Nd2VCrO6 (P4/mmm) was studied in DFT (PBE), where its density equals 7.023 g/cm³, its mean distance to the nearest neighbour equals 2.081 Å, its lattice constant a equals 3.870 Å, its lattice constant c equals 7.696 Å and its mean distance from the Nd site to its 12 nearest neighbours equals 2.732 Å.
Within MACE-MPA-0 (machine-learned potential), monoclinic Fe₃Pt₅ (Pm, no. 6) is found to have a volume of 14.6 Å³/atom.
tetragonal ordered AlP₀.₅As₀.₅ (P4̄m2, no. 115) (uniaxially strained by +2% along [110]) was studied in DFT (PBEsol) (remark: without LO-TO splitting), where its highest zone-center phonon equals 432 cm-1.
Within WC, cubic caesium bromide (Pm3̄m, no. 221) (same cell size and shape as TlBr) is found to have a calculated band gap of 4.15 eV. As measured, unstrained CsBr (CsCl type, Pm-3m) has a band gap of 7.3 eV (mostly low-temperature values).
Within PET-OMAD-S (machine-learned potential), trigonal PbGeCSi (P3m1, no. 156) is found to have a formation energy of 0.67 eV/atom.
Within DFT (r2SCAN), LiYTa (P63/mmc) is found to have a formation energy of 0.49 eV/atom.
MnCoSe (F-43m) (on the lattice of MnCoTe) was studied in DFT (PBEsol) (remark: without LO-TO splitting), where its highest zone-center phonon equals 190 cm-1.
orthorhombic HfNbSiGe (Pmm2, no. 25) was studied in DFT (PBEsol), where its density of states within about 0.2 eV of the Fermi level equals 0.482 states/eV per atom.
Within DFT (r2SCAN), KRb3Ni2O4 (Amm2) (+2.4% biaxial strain in the (001) plane) is found to have a largest spin moment on one atom of 1.280 μB.
Within CHGNet 0.3.0 (machine-learned potential), L12 Pt₃Zn (Pm3̄m, no. 221) is found to have a shear modulus (Hill average) of 28.77 GPa, a Young's modulus (Hill average) of 82.52 GPa, an elastic constant C11 of 237.0 GPa, an elastic constant C12 of 194.4 GPa, an elastic constant C44 of 35.22 GPa and a Poisson's ratio (Hill average) of 0.434.
Within PET-MAD-S 1.6+D3(BJ) (machine-learned potential), Al3PAsSb (Imm2) is found to have a lowest optical phonon at the zone centre (negative if imaginary) of 75.23 cm⁻¹.
Within DFT (PBEsol), cubic KLaHfTiO₆ (F4̄3m, no. 216) is found to have a calculated smallest direct gap of 2.379 eV.
MnFePtCo (P4mm) was studied in DFT (PBE), where its density of states within about 0.2 eV of the Fermi level equals 0.685 states/eV per atom, its mean Fermi velocity equals 3.266 10⁵ m/s, its spin polarisation near the Fermi level equals -53.10 % and its largest spin moment on one atom equals 3.419 μB.
Within WC, KSbF6 (P42/mcm) (at 5 GPa) is found to have a volume of 14.9 Å³/atom.
tetragonal KLaAu₄O₈ (I4̄, no. 82) was studied in DFT (PBEsol), where its formation energy equals -1.10 eV/atom.
cubic Ba₂ZrSnO₆ (Fm3̄m, no. 225) (+2.4% [001]/[110] shear strain) was studied in HSE06@PBE, where its calculated band gap equals 5.98 eV. When unstrained BaZr0.5Sn0.5O3 (alloy, Pm-3m) is measured, the band gap is 4.2 eV (UV-vis diffuse reflectance at room temperature).
Within MACE-MPA-0 (machine-learned potential), Ba2ScTaO6 (Amm2) is found to have a lowest optical phonon at the zone centre (negative if imaginary) of 84.52 cm⁻¹.
rhombohedral NiMnSSe (R3m, no. 160) was studied in PBE+rVV10L, where its density of states within about 0.4 eV of the Fermi level equals 0.593 states/eV per atom and its largest spin moment on one atom equals 3.384 μB.
Within DFT (PBEsol), orthorhombic Sn₂CGe (Pmn2₁, no. 31) is found to have a lattice constant a of 3.883 Å, a lattice constant b of 7.996 Å, a lattice constant c of 5.506 Å, a density of 6.256 g/cm³, a mean distance to the nearest neighbour of 2.298 Å and a shortest distance from Ge to its first shell of neighbours of 2.575 Å.
Within DFT (PBE), InGaSc2N4 (P-42m) is found to have a static dielectric constant of 12.8.
Within PW91, rhombohedral ScGaO₃ (R3c, no. 161) is found to have a calculated smallest direct gap of 4.017 eV.
trigonal nickel monoaluminide (P3̄m1, no. 164) (same cell size and shape as TiAl) was studied in DFT (PBEsol), where its density of states within about 0.2 eV of the Fermi level equals 0.780 states/eV per atom, its mean Fermi velocity equals 3.668 10⁵ m/s, its Drude plasma energy (mean over directions) equals 4.995 eV, its Drude plasma energy (in the basal plane) equals 4.559 eV, its Drude plasma energy (along c) equals 5.771 eV and its resistivity times mean free path, ρλ (mean over directions) equals 10.05 10⁻¹⁶ Ω m².
rhombohedral Ni₃PSn₂Cl (R3m, no. 160) (uniaxially strained by +2% along [112̄0]) was studied in PET-OMat-S (machine-learned potential), where its volume equals 17.0 Å³/atom.
monoclinic yttrium orthoniobate (P2/c, no. 13) (Pc before optimization) was studied in DFT (PBE), where its density equals 5.458 g/cm³, its mean distance to the nearest neighbour equals 1.978 Å, its lattice constant a equals 5.133 Å, its lattice constant b equals 5.487 Å, its lattice constant c equals 5.339 Å and its β of the conventional cell equals 95.89 °. When YNbO4 (β-fergusonite, C2/c) is measured, the density is 5.57 g/cm³ (calculated from cell).